[r²SCAN+rVV10] YScSi2O7 [C2], neutral Si vacancy, 33-atom cell, from the pure elements (remark: doubtful: it includes the strain energy of another functional's geometry): E_form = 16.01 eV
[DFT-PBEsol] osbornite (titanium mononitride), point defect C_N, site fraction 1/16: substitution energy = 1.79 eV
[vdW-DF-C09] Hf3TiC2N2(110) slab [P4mm], thickness t = 11.4 Å (remark: doubtful: it includes the strain energy of another functional's geometry): surface formation energy = 1.98 J m⁻²
[DFT (LDA)] boron nitride (BN) [P-6m2]: mean atomic volume = 8.6 Å³/atom; vs experiment: BN (F-43m): volume = 5.91 Å³/atom (diffraction)
[HSE06@PBE] In2GaAlP4(11-20) slab [P3m1], thickness t = 8.1 Å: electron affinity χ = 3.50 eV
[DFT-PBEsol] ordered Cd0.5Zn0.5O [Cmmm]: mean atomic volume = 14.4 Å³/atom
[revPBE] cubic gallium(III) arsenide(110) slab, thickness t = 22.0 Å: electron affinity χ = 3.97 eV; vs experiment: electron affinity = 4.07 eV (single crystal, (110) face, photoelectric threshold minus gap)
[MACE-MPA-0 (machine-learned potential)] InAs [Pa-3], (001) surface, 3.8 Å film: surface formation energy = 0.28 J m⁻²; vs experiment: InAs (F-43m): surface energy = 0.43 J/m² (single crystal, (110) face, indentation)